First-principles data

| Compound | Space group | System | Theory | Result | observed |
|---|---|---|---|---|---|
| PdCrO2 | R-3m | - | r2SCAN | shear modulus G 72 GPa; Young's modulus 192 GPa | - |
| tetragonal TaCr₂O₆ | P4₂/mnm | - | r2SCAN | density ρ 6.81 g/cm^3; E_hull (compound itself excluded from the hull) 10 meV/atom; cohesive energy of the solid 6.16 eV atom⁻¹; DOS at the Fermi level 0.22 per eV per atom | - |
| ilmenite-type MgGeO3 | R-3 | - | r2SCAN+U | volume 9.7 Å^3/atom | volume 9.67 Å³/atom (diffraction) |
| tetragonal AgCu₄ | P4/nmm | neutral V_Cu defect, Cu-rich | r2SCAN | ΔEf 0.82 eV | - |
| BaCo2Nb2O8 | I41/acd | - | r2SCAN+U | volume 13.7 Å^3/atom | - |
| triclinic TiCu₇Lu₂₄O₄₈ | P1 | - | r2SCAN+U | E_form -3.19 eV atom⁻¹ | - |
| Cs4ZrTe4 | P-1 | - | r2SCAN+rVV10 | net spin moment 0.00 μB/atom | - |
| triclinic Ti₃ZrCa₄Si₄O₂₀ | P-1 | Mn_Ca defect | r2SCAN, against HSE06's band edges | donor CTL below the CB minimum 2.63 eV; deepest defect transition level, from the nearer of the VBM and CBM 2.21 eV | - |